Task: estimate the PET-MAD-S 1.6 (machine-learned potential) result for SnSi5Ge2C4 (Pm, No. 6).
Answer: volume per atom 15 A^3/atom

Task: estimate the SevenNet-0 (machine-learned potential) result for a neutral Pb vacancy in Ta6InPb (Pm-3) (32-atom cell, from the pure elements).
Answer: ΔEf 2.4 eV

Q: What does r2SCAN give for SrRuO3 (Cmcm)?
A: The DOS within ~0.4 eV of EF is 0.608 states/eV per atom.

Task: estimate the r2SCAN+D3(BJ) result for Hf4ZrTi3S16 (P-3m1, No. 164) (remark: doubtful: the cell and its end members may not have kept one structure).
Answer: energy of mixing ΔE_mix (reference states: HfZrS4 and HfTiS4, both in space group P-3m1) 2.007 meV per atom

Q: What does r2SCAN give for the (110) surface of SiGe (Imm2) (3.4 Å film, hydrogen-capped)?
A: The E_vac − E_VBM is 5.1 eV.

Q: What does r2SCAN give for a NiIrSi2(1 0 0) slab (Pmn21, No. 31) (d_slab = 5.2 Å)?
A: The nearest-neighbor distance averaged over all atoms is 2.289 Å, the z_max − z_min of the slab's atomic positions is 3.390 Å and the shortest nearest-neighbor distance is 2.243 Å.

Q: What does PBEsol give for a neutral vacancy on the fluorine sublattice (site 1 of 4) in BaCuF4 (Cmc21, No. 36) (supercell of 24 atoms)?
A: The mean outward relaxation of the nearest neighbours around the defect is -0.134 Å and the maximum host-atom displacement is 0.433 Å.

Task: estimate the LDA result for substitutional palladium on the hafnium site in anatase hafnium(IV) oxide (I41/amd, No. 141) (-0.5% (001) epitaxial strain, dopant fraction 1/10) (remark: doubtful: it includes the strain energy of another functional's geometry).
Answer: energy of substitution 11.1 eV

Task: estimate the LDA result for a 2D slab of Hf3SeS4Te (remark: doubtful: it includes the strain energy of another functional's geometry).
Answer: ΔE_mix vs. isostructural 2D Hf3Se5Te and 2D Hf3S5Te -1.570 meV per atom

Task: estimate the PBE result for a W4Mo(1 1 0) slab (C2/m, No. 12) (d_slab = 8.5 Å).
Answer: calculated E_gap 0.0 eV

Task: estimate the PBEsol result for the (110) surface of HfPd2 (I4/mmm) (12.1 Å film).
Answer: DOS within ~0.2 eV of EF 0.547 states/eV per atom

Task: estimate the PBEsol result for a neutral vacancy on the nitrogen sublattice (site 2 of 2) in Ta6CN2 (P312, No. 149) (27-atom cell, chemical potentials of the pure elements).
Answer: ΔEf 3.9 eV

Task: estimate the PET-MAD-S 1.6+D3(BJ) (machine-learned potential) result for an AlBN2(11-20) slab (P3m1, No. 156) (d_slab = 5.7 Å).
Answer: specific surface energy 0.9 J m-2

In the lab, AlSb (F-43m) shows a volume of 28.86 Å³/atom (diffraction).
Task: estimate the PBEsol result for aluminium antimonide.
Answer: volume per atom 29 A^3/atom

Experiment gives SiP2 (Pbam) an optical gap of 1.89 eV (300 K, optical absorption).
Q: What does PBE+D3(BJ) give for silicon diphosphide (Pbam, No. 55)?
A: The calculated smallest valence-to-conduction band gap at the same k-point is 0.607 eV.

Task: estimate the PBE+D3(BJ) result for a 2D slab of WSeTe (P63mc, No. 186) (number of layers: 1) (remark: doubtful).
Answer: electron affinity χ 3.1 eV

Task: estimate the PBE result for a theta-tantalum(III) nitride(11-20) slab (P-6m2, No. 187) (d_slab = 8.8 Å).
Answer: DOS within ~0.2 eV of EF 0.500 states/eV per atom

Q: What does PET-OMAD-S (machine-learned potential) give for ReRu (R-3m, No. 166)?
A: The heat of formation is 0.0 eV/atom.

Task: estimate the RPBE result for HfZrGe2O8 (I-4m2, No. 119) (remark: doubtful: it includes the strain energy of another functional's geometry).
Answer: heat of formation -2.4 eV/atom

Task: estimate the LDA result for a 2D slab of HgGeBr6.
Answer: electron affinity χ 5.7 eV

Task: estimate the PET-OMat-S (machine-learned potential) result for a WC-type vanadium(III) nitride(11-20) slab (d_slab = 8.2 Å).
Answer: specific surface energy 3.1 J m-2

Q: What does PBEsol give for a HgSn3(0001) slab (P63/mmc, No. 194) (d_slab = 11.0 Å) (remark: doubtful)?
A: The DOS within ~0.2 eV of EF is 0.453 states/eV per atom.

Task: estimate the r2SCAN result for a WAl5(10-10) slab (P6322, No. 182) (d_slab = 12.6 Å).
Answer: work function 4.2 eV

Task: estimate the HSE06@PBE result for substitutional sulfur on the selenium site (site 3 of 3) in In3GaTeSe3 (P3m1, No. 156) (on 1 of 12 sublattice sites).
Answer: calculated largest spacing between adjacent energy levels near the Fermi level 0.891 eV and calculated energy gap between occupied and unoccupied states 0.891 eV

Task: estimate the HSE06@PBE result for a 2D slab of In2SeS (P3m1, No. 156) (3 monolayers).
Answer: calculated E_gap 1.5 eV

Q: What does PBE0@PBE give for a 2D slab of Al2SeS (R3m, No. 160) (3 monolayers) (remark: doubtful)?
A: The electron affinity χ is 3.5 eV.

Task: estimate the r2SCAN result for HgZnS2 (R3m, No. 160).
Answer: lattice parameter along the a axis 3.978 Å and unit cell dimension c 19.85 Å

Task: estimate the r2SCAN result for a 2D slab of Ga3Se2S.
Answer: electron affinity χ 3.8 eV

Task: estimate the PBE+D3(BJ) result for TaSnSe4 (P2/m, No. 10).
Answer: lattice parameter along the a axis 5.906 Å, cell length b 3.630 Å and unit cell dimension c 6.777 Å

In the lab, FeAsS (P21/c) shows a volume of 14.62 Å³/atom (diffraction).
Q: What does PBEsol give for iron arsenide sulfide (P21/c, No. 14)?
A: The volume per atom is 14 A^3/atom.

Task: estimate the r2SCAN result for substitutional chlorine on the sulfur site in a sheet of WSSe (on 1 of 12 sublattice sites) (remark: doubtful).
Answer: work function 3.5 eV

Q: What does r2SCAN give for substitutional silicon on the boron site (site 6 of 6) in B2NAs (Pm, No. 6) (16.7% Si-doped)?
A: The average nearest-neighbor distance at the 4-coordinate dopant site is 2.529 Å and the atomic volume change ΔΩ/Ω0 is 31.52 %.